Computed values

| Formula | Space group | Functional | Cell volume per atom [A^3/atom] | experiment |
|---|---|---|---|---|
| orthorhombic Na₃AuO₂ | Ibam | r2SCAN meta-GGA | 14.5 | Na3AuO2 (P42/mnm): volume = 17.97 Å³/atom (diffraction) |
| monoclinic Sc₃NiCuSi | P2₁/m | r2SCAN meta-GGA | 17.5 | - |
| tetragonal Pd₃Zn₄ | I4/mmm | r2SCAN meta-GGA | 13.9 | - |
| monoclinic LiCuO₂ | C2/m | HSEsol | 9.0 | - |